Calculations on delafossite copper(I) ferrite (at 300 K) with r2SCAN+U yield a κ$_{L}$ along a of 17 W/mK, a lattice thermal conductivity along [010] of 17 W/mK and a κ$_{lat}$ (c axis) of 35 W/mK. When it is measured, the thermal conductivity is 8.6 W/(m K) (301 K).
With r2SCAN+U, we obtain for CoVO$_{4}$ [C2/m] (at 300 K) a κ$_{L}$ along a of 21 W/mK, a lattice thermal conductivity along [010] of 28 W/mK and a κ$_{lat}$ (c axis) of 16 W/mK.
Calculations on LaCuSeS [P21/c] (at 300 K) with r2SCAN yield a κ$_{L}$ along a of 1.2 W/mK, a lattice thermal conductivity along [010] of 1.7 W/mK and a κ$_{lat}$ (c axis) of 1.4 W/mK.
Calculations on diindium trioxide [Pbca] (at 300 K) with r2SCAN yield a κ$_{L}$ along a of 11 W/mK, a lattice thermal conductivity along [010] of 8.7 W/mK and a κ$_{lat}$ (c axis) of 9.2 W/mK. When In2O3 (Ia-3) is measured, the thermal conductivity is 10 W/(m K) (ceramic, 298 K, approximate value). When In2O3 (cubic, Ia-3) is measured, the thermal conductivity is 13.09 W/(m K) (single crystal, 298 K).
With r2SCAN+rVV10, we obtain for BaCa$_{2}$As$_{2}$ [P$\bar{3}$m1] (at 300 K) a κ$_{L}$ along a of 3.7 W/mK, a lattice thermal conductivity along [010] of 3.7 W/mK and a κ$_{lat}$ (c axis) of 3.0 W/mK.
With r2SCAN, we obtain for BaSiTeO6 [P-31c] (at 600 K) a lattice thermal conductivity (k$_{L}$) of 4.2 W/mK, a κ$_{L}$ (isotopically pure) of 4.2 W/mK, a κ$_{L}$ at 100 nm grain size of 3.4 W/mK, a lattice thermal diffusivity (D$_{lat}$) of 1.6 mm²/s, a constant-volume heat capacity of 2.67 MJ/(m³ K) and a heat-capacity-weighted anharmonic linewidth (% of frequency) of 2.4.
With r2SCAN, we obtain for Ca3N2 [C2/m] (at 300 K) a κ$_{L}$ along a of 3.0 W/mK, a lattice thermal conductivity along [010] of 3.5 W/mK and a κ$_{lat}$ (c axis) of 2.4 W/mK.
With r2SCAN+rVV10, we obtain for Ag2BeSnSe4 [I-4] (at 300 K) a κ$_{L}$ along a of 0.77 W/mK, a lattice thermal conductivity along [010] of 0.77 W/mK and a κ$_{lat}$ (c axis) of 0.56 W/mK.
Calculations on TlGdSe2 [R-3m] (at 600 K) with r2SCAN+rVV10 yield a lattice thermal conductivity (k$_{L}$) of 0.74 W/mK, a κ$_{L}$ (isotopically pure) of 0.75 W/mK, a κ$_{L}$ at 100 nm grain size of 0.64 W/mK, a lattice thermal diffusivity (D$_{lat}$) of 0.52 mm²/s, a constant-volume heat capacity of 1.42 MJ/(m³ K) and a heat-capacity-weighted anharmonic linewidth (% of frequency) of 6.2.
With r2SCAN, we obtain for Cs$_{3}$GdSb$_{2}$O$_{6}$ [P$\bar{3}$m1] (at 300 K) a lattice thermal conductivity (k$_{L}$) of 2.2 W/mK, a κ$_{L}$ (isotopically pure) of 2.2 W/mK, a κ$_{L}$ at 100 nm grain size of 1.5 W/mK, a lattice thermal diffusivity (D$_{lat}$) of 1.4 mm²/s, a constant-volume heat capacity of 1.59 MJ/(m³ K) and a heat-capacity-weighted anharmonic linewidth (% of frequency) of 2.4.
With r2SCAN, we obtain for SrZr$_{4}$N$_{6}$ [Cmcm] (at 600 K) a κ$_{L}$ along a of 8.3 W/mK, a lattice thermal conductivity along [010] of 4.5 W/mK and a κ$_{lat}$ (c axis) of 3.6 W/mK.
With r2SCAN+U, we obtain for CuCoV$_{4}$O$_{12}$ [P1] (at 300 K) a lattice thermal conductivity (k$_{L}$) of 2.2 W/mK, a κ$_{L}$ (isotopically pure) of 2.2 W/mK, a κ$_{L}$ at 100 nm grain size of 1.9 W/mK, a lattice thermal diffusivity (D$_{lat}$) of 0.94 mm²/s, a constant-volume heat capacity of 2.31 MJ/(m³ K) and a heat-capacity-weighted anharmonic linewidth (% of frequency) of 4.5.
With r2SCAN, we obtain for Y(SeO$_{3}$)F [P2$_{1}$/c] (at 600 K) a lattice thermal conductivity (k$_{L}$) of 1.7 W/mK, a κ$_{L}$ (isotopically pure) of 1.7 W/mK, a κ$_{L}$ at 100 nm grain size of 1.5 W/mK, a lattice thermal diffusivity (D$_{lat}$) of 0.60 mm²/s, a constant-volume heat capacity of 2.86 MJ/(m³ K) and a heat-capacity-weighted anharmonic linewidth (% of frequency) of 5.0.
With r2SCAN+rVV10, we obtain for GeAsSe [Pnna] (at 600 K) a lattice thermal conductivity (k$_{L}$) of 1.7 W/mK, a κ$_{L}$ (isotopically pure) of 1.8 W/mK, a κ$_{L}$ at 100 nm grain size of 1.3 W/mK, a lattice thermal diffusivity (D$_{lat}$) of 1.1 mm²/s, a constant-volume heat capacity of 1.58 MJ/(m³ K) and a heat-capacity-weighted anharmonic linewidth (% of frequency) of 2.0.
With r2SCAN, we obtain for BiSc$_{2}$IrO$_{8}$ [Cmmm] (at 600 K) a lattice thermal conductivity (k$_{L}$) of 8.5 W/mK, a κ$_{L}$ (isotopically pure) of 8.5 W/mK, a κ$_{L}$ at 100 nm grain size of 5.9 W/mK, a lattice thermal diffusivity (D$_{lat}$) of 2.7 mm²/s, a constant-volume heat capacity of 3.14 MJ/(m³ K) and a heat-capacity-weighted anharmonic linewidth (% of frequency) of 2.8.
Calculations on NASICON-type lithium iron(III) phosphate (at 300 K) with r2SCAN+U yield a κ$_{L}$ along a of 2.9 W/mK, a lattice thermal conductivity along [010] of 2.9 W/mK and a κ$_{lat}$ (c axis) of 2.9 W/mK.
Calculations on Ca4Ta2O9 [P21/c] (at 600 K) with r2SCAN yield a κ$_{L}$ along a of 1.6 W/mK, a lattice thermal conductivity along [010] of 1.8 W/mK and a κ$_{lat}$ (c axis) of 1.6 W/mK.
Calculations on La$_{2}$AlCrO$_{6}$ [C2/m] (at 300 K) with r2SCAN+U yield a κ$_{L}$ along a of 4.8 W/mK, a lattice thermal conductivity along [010] of 5.8 W/mK and a κ$_{lat}$ (c axis) of 6.2 W/mK.
Calculations on SrBi$_{2}$O$_{6}$ [P$\bar{3}$1m] (at 300 K) with r2SCAN yield a lattice thermal conductivity (k$_{L}$) of 6.0 W/mK, a κ$_{L}$ (isotopically pure) of 6.0 W/mK, a κ$_{L}$ at 100 nm grain size of 3.9 W/mK, a lattice thermal diffusivity (D$_{lat}$) of 2.9 mm²/s, a constant-volume heat capacity of 2.07 MJ/(m³ K) and a heat-capacity-weighted anharmonic linewidth (% of frequency) of 1.3.
Calculations on Al$_{2}$TeS$_{4}$ [I4/m] (at 300 K) with r2SCAN yield a κ$_{L}$ along a of 5.5 W/mK, a lattice thermal conductivity along [010] of 5.5 W/mK and a κ$_{lat}$ (c axis) of 8.8 W/mK.
With r2SCAN, we obtain for Li$_{4}$SrN$_{2}$ [I4$_{1}$/amd] (at 600 K) a κ$_{L}$ along a of 5.2 W/mK, a lattice thermal conductivity along [010] of 5.2 W/mK and a κ$_{lat}$ (c axis) of 1.8 W/mK.
With r2SCAN+rVV10, we obtain for Ba$_{2}$YAlS$_{5}$ [Cmc2$_{1}$] (at 600 K) a κ$_{L}$ along a of 2.4 W/mK, a lattice thermal conductivity along [010] of 0.79 W/mK and a κ$_{lat}$ (c axis) of 1.1 W/mK.
With r2SCAN, we obtain for LaGa3(BO3)4 [R32] (at 600 K) a lattice thermal conductivity (k$_{L}$) of 2.7 W/mK, a κ$_{L}$ (isotopically pure) of 2.8 W/mK, a κ$_{L}$ at 100 nm grain size of 2.5 W/mK, a lattice thermal diffusivity (D$_{lat}$) of 0.78 mm²/s, a constant-volume heat capacity of 3.53 MJ/(m³ K) and a heat-capacity-weighted anharmonic linewidth (% of frequency) of 3.8.
With r2SCAN+rVV10, we obtain for SrCa$_{3}$Te$_{4}$ [Cmmm] (at 600 K) a κ$_{L}$ along a of 3.5 W/mK, a lattice thermal conductivity along [010] of 3.2 W/mK and a κ$_{lat}$ (c axis) of 3.8 W/mK.
With r2SCAN, we obtain for CaPtTeO6 [P312] (at 600 K) a κ$_{L}$ along a of 8.9 W/mK, a lattice thermal conductivity along [010] of 8.9 W/mK and a κ$_{lat}$ (c axis) of 2.7 W/mK.
Calculations on Ti2MnNiO6 [R3] (T = 300 K) with r2SCAN+U yield a κ$_{L}$ along a of 9.2 W/mK, a lattice thermal conductivity along [010] of 9.2 W/mK and a κ$_{lat}$ (c axis) of 8.5 W/mK.
Calculations on BaAuSeF [Cmme] (at 300 K) with r2SCAN yield a lattice thermal conductivity (k$_{L}$) of 1.4 W/mK, a κ$_{L}$ (isotopically pure) of 1.4 W/mK, a κ$_{L}$ at 100 nm grain size of 1.0 W/mK, a lattice thermal diffusivity (D$_{lat}$) of 0.83 mm²/s, a constant-volume heat capacity of 1.68 MJ/(m³ K) and a heat-capacity-weighted anharmonic linewidth (% of frequency) of 6.1.
Calculations on Ba$_{2}$ZnBiAs [P2$_{1}$/m] (at 300 K) with r2SCAN+rVV10 yield a κ$_{L}$ along a of 0.75 W/mK, a lattice thermal conductivity along [010] of 2.2 W/mK and a κ$_{lat}$ (c axis) of 0.90 W/mK.
Calculations on Cr4V2O9 [P-3c1] (at 600 K) with r2SCAN+U yield a lattice thermal conductivity (k$_{L}$) of 9.0 W/mK, a κ$_{L}$ (isotopically pure) of 9.1 W/mK, a κ$_{L}$ at 100 nm grain size of 6.7 W/mK, a lattice thermal diffusivity (D$_{lat}$) of 2.3 mm²/s, a constant-volume heat capacity of 3.85 MJ/(m³ K) and a heat-capacity-weighted anharmonic linewidth (% of frequency) of 2.0.
Calculations on sodium yttrium orthosilicate [Pnma] (at 300 K) with r2SCAN yield a lattice thermal conductivity (k$_{L}$) of 5.5 W/mK, a κ$_{L}$ (isotopically pure) of 5.5 W/mK, a κ$_{L}$ at 100 nm grain size of 3.9 W/mK, a lattice thermal diffusivity (D$_{lat}$) of 2.4 mm²/s, a constant-volume heat capacity of 2.28 MJ/(m³ K) and a heat-capacity-weighted anharmonic linewidth (% of frequency) of 1.6.
Calculations on Ag$_{2}$CdGeS$_{4}$ [Pna2$_{1}$] (at 300 K) with r2SCAN yield a κ$_{L}$ along a of 0.44 W/mK, a lattice thermal conductivity along [010] of 0.50 W/mK and a κ$_{lat}$ (c axis) of 0.48 W/mK.
With r2SCAN, we obtain for elpasolite cesium sodium yttrium fluoride (at 300 K) a lattice thermal conductivity (k$_{L}$) of 1.0 W/mK, a κ$_{L}$ (isotopically pure) of 1.0 W/mK, a κ$_{L}$ at 100 nm grain size of 0.91 W/mK, a lattice thermal diffusivity (D$_{lat}$) of 0.50 mm²/s, a constant-volume heat capacity of 2.07 MJ/(m³ K) and a heat-capacity-weighted anharmonic linewidth (% of frequency) of 6.0.